Crystal  Symmetry  Case  measured  Functional  Remark  Result
C₆FI₂N₃O₆  C2, #5  at 2 GPa  -  r²SCAN+D4  -  hole mass (harmonic mean over directions) 4.106 m_e
C₁₀H₁₀Ru  Pnma, #62  +1.5% shear strain between [100] and [001]  -  optB88-vdW  -  hole mass (harmonic mean over directions) 5.126 m_e
PtAgCuAl  Pmmm  -  -  HSE06  -  density of states within about 0.2 eV of the Fermi level 0.267 states/eV per atom; mean Fermi velocity 9.826 10⁵ m/s
Ti₄N₂O₅  I4cm, #108  -  -  AM05  -  calculated smallest direct gap 1.417 eV
Mn₅Zn  Cmmm, #65  on the lattice of Mn5Al  -  LDA  -  net moment 0.47 μB per atom
W₃MoSi₈  Cmmm, #65  -  -  rev-vdW-DF2  doubtful: it includes the strain energy of another functional's geometry  energy of formation -0.32 eV per atom
EuRuAs  P4/nmm  -  -  r²SCAN+D3(BJ)  without LO-TO splitting  top optical phonon 257 cm⁻¹
CoCu  P-3m1, #164  -  -  PBEsol  -  elastic constant C44 38.66 GPa; largest spin moment on one atom 1.734 μB
Sc₄SiGe₃  P-1, #2  P-1 order with 50% unlike pairs  -  LDA  doubtful: it includes the strain energy of another functional's geometry  energy relative to the Cm order -0.391 meV/atom
Fe3PtSi4  R3  -  -  HSE06  -  largest spin moment on one atom 0.981 μB
SrCa₃Ir₂Ag₂N₂  Fmmm, #69  -  -  HSE06  -  density of states within about 0.2 eV of the Fermi level 0.367 states/eV per atom; shear modulus (Hill average) 43.02 GPa; Young's modulus (Hill average) 109.4 GPa; Poisson's ratio (Hill average) 0.271; longitudinal speed of sound in a polycrystal 4.473 km/s; transverse speed of sound in a polycrystal 2.506 km/s
MnFe₃Co₂Ni₂  Amm2, #38  at 20 GPa  -  PBEsol  -  lattice constant a 2.394 Å; lattice constant b 9.580 Å; lattice constant c 6.838 Å; density 9.692 g/cm³; mean distance to the nearest neighbour 2.369 Å; shortest distance from Fe to its first shell of neighbours 2.387 Å
CuHfN₂  I4₁/amd, #141  -  -  RPA@r²SCAN  -  energy of formation -0.74 eV per atom
Sc2CoAl4Ge2  I4/mmm  -2.4% biaxial strain in the (100) plane  -  r²SCAN+SOC  -  density of states within about 0.2 eV of the Fermi level 0.243 states/eV per atom
Fe₂Rh₃Ge  P-3m1, #164  -  -  r2SCAN  -  density of states within about 0.4 eV of the Fermi level 0.769 states/eV per atom; spin polarisation near the Fermi level -57.85 %; largest spin moment on one atom 3.307 μB
Bi₃SbSeTe₅  R3m, #160  +2% biaxial strain in the (0001) plane  -  r²SCAN+D3(BJ)  -  calculated band gap 0.45 eV
Zr₄GaSi  I422, #97  at 6 GPa  -  HSE06  -  calculated band gap 0.00 eV
Ag₂SnP₂  P-3m1, #164  -  -  PBEsol  -  energy of formation 0.10 eV per atom
W₂FeB₂  P4/mbm, #127  -  -  mBEEF  -  net moment 0.40 μB per atom
MgCd6S7  R3m  -  -  PBEsol  -  mean electron mass 0.14 electron masses
AgCuCdSiTe4  I-4  +0.8% biaxial strain in the (001) plane  -  HSEsol  -  calculated band gap 1.03 eV
MoO3  Cmcm  +2% uniaxial strain along [100]  -  r²SCAN+rVV10  -  longest distance from O to its first shell of neighbours 1.934 Å; mean transverse strain -0.269 %
NbIrSi  Imma, #74  -  -  r2SCAN  -  energy of formation -0.72 eV per atom
Ge₅Se₃Te₂  R-3m, #166  -  -  r2SCAN  -  energy of formation -0.07 eV per atom
CdHg₂Zn₂Te₅  R3m, #160  -  -  PBEsol  without LO-TO splitting  top optical phonon 182 cm⁻¹
Mg₂Co₂Ge  P4/mbm, #127  -  -  PBEsol+SOC  doubtful  net moment 0.04 μB per atom
Au₅In₄Bi  P3m1, #156  -  -  vdW-DF-C09  -  density of states within about 0.2 eV of the Fermi level 0.368 states/eV per atom
Fe₂MnPd  Fm-3m, #225  at 10 GPa  -  PBEsol+SOC  -  net moment 1.88 μB per atom
HfTi₃O₈  C222, #21  -  -  WC  doubtful: it includes the strain energy of another functional's geometry  energy of formation -3.30 eV per atom
KLiZnO2  C2/m  +2.4% uniaxial strain along [001]  -  HSE06  -  calculated band gap 3.91 eV
Na₄Co₇O₁₆  P2₁, #4  -  -  PBEsol+SOC  -  net moment 0.41 μB per atom
C₂₄H₁₂B₂N₄S₄  P-1, #2  at 2 GPa  C24H12B2N4S4 (P-1) at ambient pressure: volume = 12.53 Å³/atom (173 K, diffraction)  rVV10  -  volume 10.9 Å³ per atom